| Formula | Symmetry | Functional | Formation energy per atom [eV atom⁻¹] | measured |
|---|---|---|---|---|
| rutile SnO2 | P42/mnm | HSE06 | -1.69 | formation enthalpy -580.7 kJ/mol (tetragonal, 298 K) |
| rutile OsO2 | - | MS2 | -0.84 | formation enthalpy -70.4 kcal/mol, or -1.02 eV/atom (298 K) |
| Heusler Ru2MnSi | #225 | B3LYP | -0.51 | - |
| cubic HgF2 | - | r2SCANh | -1.64 | formation enthalpy -422.6 kJ/mol (fluorite (C1), 298.15 K) |
| δ′-LiAl3 | Pm-3m | PBE+D3 | -0.10 | - |
| OsO4 | #15 | PBE+D3 | -1.02 | formation enthalpy -394.1 kJ/mol |
| Ba2YCu3O7 | Pmmm | revPBE | -1.67 | formation enthalpy -2660 kJ/mol (solution calorimetry) |
| wurtz-stannite Cu2ZnSiS4 | - | HSEsol | -0.73 | - |